compound, space group, case, method, remark, result, lab value
Suzuki-type Li6MgBr8, -, -, HSE06@PBE, -, calculated lowest direct bandgap 5.983 eV, -
Ni2HfMnO6, R3, -, RPBE, not the ground state; doubtful, formation enthalpy -1.70 eV/atom, -
wurtzite aluminium nitride, No. 186, -0.75% strain applied along the [11-20] axis, DFT (PBE), -, average volume per atom 10.6 Å^3/atom, unstrained AlN (P63mc): volume = 10.43 Å³/atom (diffraction)
MoCu5, R-3c, "+3% biaxial strain in the (0001) plane, other dimensions held", EAM (force field), -, energy difference ΔE with respect to the unstrained lattice 11.73 meV per atom; mean in-plane normal stress in the tension-positive convention 4.761 GPa, -
platinum dialuminide (PtAl2), No. 139, -, DFT-LDA, -, average volume per atom 14.7 Å^3/atom, PtAl2 (Fm-3m): volume = 17.20 Å³/atom (diffraction)
MgGePBi, R3m, -1.6% uniaxial strain along [1-100], DFT (PBE), doubtful, density of electronic states g(E) within roughly 0.2 eV on either side of the Fermi level 0.353 states/eV per atom, -
WVS4 (tungsten vanadium sulfide), No. 164, "ε_biax = +2% in the (0001) plane, all other strains zero", PBE+D3(BJ), -, density of electronic states g(E) within roughly 0.4 eV on either side of the Fermi level 0.267 states/eV per atom; degree of spin polarisation around EF -23.82 %; highest spin magnetic moment among all atomic sites 0.758 μ_B; energy difference ΔE with respect to the unstrained lattice 10.59 meV per atom; mean in-plane normal stress in the tension-positive convention 5.045 GPa, -
Ba3TiO5, I4/mcm, -, DFT-LDA, -, lattice parameter c 11.72 Å; mass per unit volume 6.036 g/cm^3; ⟨dNN⟩ 2.190 Å, -
antimony(III) sulfide (Sb2S3), -, "free-standing 2D crystal, biaxially strained in plane by +1%", PW91, -, ionization potential (IP) 6.02 eV, -
CuGaSiO4, No. 9, biaxially strained by +0.5% in the (001) plane, r2SCAN meta-GGA, -, average volume per atom 11.3 Å^3/atom, -
AlP, R-3m, at 12 GPa, HSE06@PBE, -, calculated electronic band gap 1.01 eV, "AlP (zincblende, F-43m) at ambient pressure: band gap = 2.45 eV (298 K, indirect)"
TiCoNi2Al2, P3m1, +2% biaxial strain in the (0001) plane, EAM (force field), -, average volume per atom 14.1 Å^3/atom, -